Computed values

With CHGNet 0.3.0+D3(BJ) (machine-learned potential), we obtain for Li5HfP3 (C2/c) (under biaxial strain of -0.8% in the (001) plane) an average volume per atom of 16.5 Å³ per atom. As measured, HfGeO4 (I41/a) has a volume of 10.34 Å³/atom (diffraction). With LDA, we obtain for hafnium germanate (Pnc2) (remark: doubtful: it relaxed to a cell whose proportions differ from the given one's by over 8%) an average volume per atom of 9.9 Å³ per atom. With PBEsol, we obtain for Co2Ni3Si10 (R-3m) (under biaxial strain of +0.8% in the (0001) plane) an average volume per atom of 12.9 Å³ per atom. Calculations on Ba2RuNbO6 (P4/mmm) (+2% uniaxial strain along [110]) with CHGNet 0.3.0 (machine-learned potential) yield an average volume per atom of 14.1 Å³ per atom. Calculations on MoIrCuAl6 (I4mm) with LDA yield an average volume per atom of 16.5 Å³ per atom. Calculations on PbHfO2F2 (R3m) with SevenNet-l3i5 (machine-learned potential) yield an average volume per atom of 14.2 Å³ per atom. Calculations on ScSb3Se4Te2 (R3m) (under biaxial strain of +0.5% in the (0001) plane) with PBE+D3(BJ) yield an average volume per atom of 27.4 Å³ per atom. With PBE, we obtain for InB3N4 (R3m) (P = 3 GPa) an average volume per atom of 8.0 Å³ per atom. Calculations on In2Ga5As7 (P1) (under biaxial strain of +1.2% in the (100) plane) with PBE (remark: doubtful: it relaxed to a cell whose proportions differ from the given one's by over 8%) yield an average volume per atom of 25.8 Å³ per atom. Measurements on unstrained NaNbO3 (Pbcm) find a volume of 11.89 Å³/atom (diffraction). Calculations on sodium niobate (R3m) (under biaxial strain of -0.75% in the (0001) plane) with PW91 yield an average volume per atom of 12.6 Å³ per atom. With SevenNet-0 (machine-learned potential), we obtain for D022 NbAl3 (I4/mmm) an average volume per atom of 16.1 Å³ per atom. With rev-vdW-DF2, we obtain for ZrSi4C3Ge2 (P3m1) an average volume per atom of 14.3 Å³ per atom. With r2SCAN, we obtain for zinc-blende aluminum phosphide an average volume per atom of 20.5 Å³ per atom. Calculations on InGa3Al2P2As4 (P1) (ε_[100] = +2%, uniaxial) with PBEsol yield an average volume per atom of 22.9 Å³ per atom. With PBE+U, we obtain for La2CoGaO6 (R-3) an average volume per atom of 11.7 Å³ per atom. With optB88-vdW, we obtain for B1 hafnium carbide an average volume per atom of 12.5 Å³ per atom.